{"compound": "FeCr₂Se₄", "space_group": "C2/m, No. 12", "method": "PBEsol+DMFT", "max. long-lived d moment (PM state) [μ_B]": 3.237, "maximum equal-time d-shell moment [μ_B]": 3.465}
{"compound": "CaMg₂MnSe₄", "space_group": "Fmmm, No. 69", "system": "point defect P(Se) (next to 1 Ca, 4 Mg and 1 Mn), 1/16 substitution", "method": "r²SCAN", "unit-cell edge length a [Å]": 7.958, "b [Å]": 7.963, "unit-cell parameter c [Å]": 10.97, "average distance from the dopant site to its 6 nearest neighbors [Å]": 2.689, "relative variation of the volume per atom [%]": -0.808}
{"compound": "Ga5P3As2", "space_group": "C2", "system": "(100) surface, 8.7 Å film", "method": "PBEsol", "theoretical electronic band gap [eV]": 0.9, "lab value": "bulk GaAs0.4P0.6 (alloy, F-43m): band gap = 2.1 eV (300 K)"}
{"compound": "Rh₂PdZn₉", "space_group": "P4/mmm, No. 123", "system": "neutral point defect V(Zn) (site 4 of 4), 48-atom cell, chemical potentials of the pure elements", "method": "HSE06", "remark": "doubtful: it includes the strain energy of another functional's geometry", "E_f [eV]": 0.9}
{"compound": "Nb₃S₄", "space_group": "P6₃/m, No. 176", "system": "point defect Sb(Nb), 1/12 substitution", "method": "PBEsol", "ΔE_sub [eV]": 4.2}
{"compound": "Pb3ZnSTe2Se", "space_group": "Pm", "method": "r²SCAN", "volume per atom [A^3/atom]": 31}
{"compound": "La₆Sn₂Te₃S", "space_group": "P1̄, No. 2", "method": "r2SCAN+rVV10", "electronic DOS in a window of about ±0.4 eV centered on the Fermi energy [states/eV per atom]": 0.408}
{"compound": "HfZrVS₆", "system": "free-standing 2D crystal", "method": "HSE06", "theoretical widest gap in the density of states around E_F [eV]": 0.901, "theoretical energy separation between the highest filled and lowest empty states [eV]": 0.901, "maximum local spin moment [μ_B]": 1.012}
{"compound": "La₂PtGa", "space_group": "P2₁/m, No. 11", "method": "OFR2", "electronic DOS in a window of about ±0.2 eV centered on the Fermi energy [states/eV per atom]": 0.895}
{"compound": "AgNCO", "space_group": "P2₁/m, No. 11", "system": "point defect Se(O), 1/8 substitution", "method": "r²SCAN", "theoretical widest gap in the density of states around E_F [eV]": 2.895, "theoretical energy separation between the highest filled and lowest empty states [eV]": 2.895}
{"compound": "Ta3Al2C", "space_group": "P4132", "system": "Pb substituting for Al, 1 in 8", "method": "MACE-MPA-0 (machine-learned potential)", "ΔE_sub [eV]": 2.2}
{"compound": "La₄PdZn(101) surface", "space_group": "P4/mcc, No. 124", "system": "film thickness 9.3 Å", "method": "WC", "remark": "doubtful: it includes the strain energy of another functional's geometry", "surface formation energy [J/m2]": 1.1}
{"compound": "MoMn₂Ga(110) surface", "space_group": "P4/mmm, No. 123", "system": "film thickness 8.4 Å", "method": "WC", "remark": "doubtful", "electronic DOS in a window of about ±0.2 eV centered on the Fermi energy [states/eV per atom]": 1.274, "degree of spin polarisation around E_F [%]": 4.43, "maximum local spin moment [μ_B]": 2.908}
{"compound": "indium dibromide(001) surface", "space_group": "Pnna, No. 52", "system": "film thickness 5.2 Å", "method": "HSE06", "average nearest-neighbour interatomic distance [Å]": 2.635, "film thickness (nucleus to nucleus) [Å]": 3.918, "minimum nearest-neighbour distance [Å]": 2.522}
{"compound": "VRuAg2", "space_group": "P4/nmm", "system": "(100) surface, 8.8 Å film", "method": "SCAN+rVV10", "remark": "doubtful: it includes the strain energy of another functional's geometry", "surface formation energy [J/m2]": 2.1}
{"compound": "TiV₃", "space_group": "Cmcm, No. 63", "method": "PET-OMat-S (machine-learned potential)", "E_form [eV atom⁻¹]": 0.1}
{"compound": "Sr2HgAsSb", "space_group": "Cmc21", "system": "(100) surface, 9.2 Å film", "method": "HSE06", "VBM depth below vacuum [eV]": 4.6}
{"compound": "VSn₂S₆", "space_group": "R3̄, No. 148", "system": "free-standing 2D crystal, 2-layer slab", "method": "optB86b-vdW", "electronic DOS in a window of about ±0.2 eV centered on the Fermi energy [states/eV per atom]": 0.296}
{"compound": "NbRhPtZn", "space_group": "I4̄m2, No. 119", "system": "neutral point defect Hᵢ, 32-atom cell, chemical potentials of the pure elements", "method": "PBEsol", "E_f [eV]": 0.4}
{"compound": "CeSbTe", "system": "(001) film, about 9 Å thick", "method": "optPBE-vdW", "work function φ [eV]": 4.9}
{"compound": "In₆AlPAs₆", "space_group": "Imm2, No. 44", "system": "point defect S(As) (site 3 of 3), 1/12 substitution", "method": "vdW-DF3-opt2", "ΔE_sub [eV]": -0.3}
{"compound": "Tl₂RuCl₂Br₄", "space_group": "C2/m, No. 12", "method": "HISS", "total magnetic moment per atom [Bohr magnetons per atom]": 0.2}
{"compound": "Hf₄VC₅", "space_group": "R3̄m, No. 166", "system": "neutral point defect Vac(C) (site 2 of 3), 30-atom cell, chemical potentials of the pure elements", "method": "PBEsol", "E_f [eV]": -0.3}
{"compound": "Ca2NiCuSn4", "space_group": "Amm2", "system": "(110) surface, 7.8 Å film", "method": "LDA", "electronic DOS in a window of about ±0.2 eV centered on the Fermi energy [states/eV per atom]": 0.646}
{"compound": "V6Co5Ir", "space_group": "Immm", "method": "HSE06", "theoretical electronic band gap [eV]": 0.0}
{"compound": "NbWSi₂C₄", "space_group": "P3m1, No. 156", "system": "point defect N(C) (next to 1 Si and 3 W), 1/16 substitution", "method": "r2SCAN+D3(BJ)-ATM", "ΔE_sub [eV]": -1.6}
{"compound": "Cr₂₃C₆", "space_group": "Fm3̄m, No. 225", "system": "point defect Zr(Cr) (12-fold site), 1/23 substitution", "method": "r²SCAN", "unit-cell edge length a [Å]": 10.58, "average distance from the dopant site to its 12 nearest neighbors [Å]": 2.655, "relative variation of the volume per atom [%]": 2.766}
{"compound": "Sc3CoAl3Sn2", "space_group": "P-62m", "system": "(10-10) surface, 12.0 Å film", "method": "MACE-MPA-0 (machine-learned potential)", "surface formation energy [J/m2]": 1.0}
{"compound": "MoPt₂Si₂Ge(010) surface", "space_group": "Pmc2₁, No. 26", "system": "film thickness 9.3 Å", "method": "r2SCAN+D3(BJ)-ATM+SOC", "work function φ [eV]": 4.2}
{"compound": "Mn₄Fe₃RuNi₄Ga₄", "space_group": "P4̄3m, No. 215", "method": "HSE06", "remark": "doubtful", "E_form [eV atom⁻¹]": -0.2}
{"compound": "Au8Ag2InSn", "space_group": "C2/m", "method": "PBEsol", "theoretical electronic band gap [eV]": 0.0}
{"compound": "SnGeCSi5", "space_group": "P222", "method": "HSE06", "electronic DOS in a window of about ±0.4 eV centered on the Fermi energy [states/eV per atom]": 0.079}